Simulation summary

Q: What does r²SCAN give for BaSrZrO4 (I4mm)?
A: The net spin moment is 0.0 Bohr magnetons per atom.

Task: estimate the r2SCAN+rVV10 result for monoclinic KNb(AsO4)2 (C2/c).
Answer: net spin moment 0.0 Bohr magnetons per atom

Task: estimate the r2SCAN+rVV10 result for cubic beryllium dihydroxide (I-43m).
Answer: net spin moment 0.0 Bohr magnetons per atom

Q: What does PBE give for cubic NaFeO3 (Fd-3m)?
A: The net spin moment is 0.6 Bohr magnetons per atom.

Task: estimate the r²SCAN result for tetragonal CeCo2As2 (I4/mmm) (remark: the magnetic order is undecided).
Answer: net spin moment 0.3 Bohr magnetons per atom
In experiments on it, the saturation moment per atom is 0.2 μB (single crystal, 2 K, magnetization against field).

Task: estimate the r2SCAN+D4 result for lithium tetrahydridoborate phase III.
Answer: net spin moment 0.0 Bohr magnetons per atom

Task: estimate the HSE06 result for yavapaiite-type BaGe(PO4)2 (C2/m).
Answer: net spin moment 0.0 Bohr magnetons per atom

Task: estimate the r2SCAN+U result for monoclinic NiFe2TiO6 (Pc).
Answer: net spin moment 0.0 Bohr magnetons per atom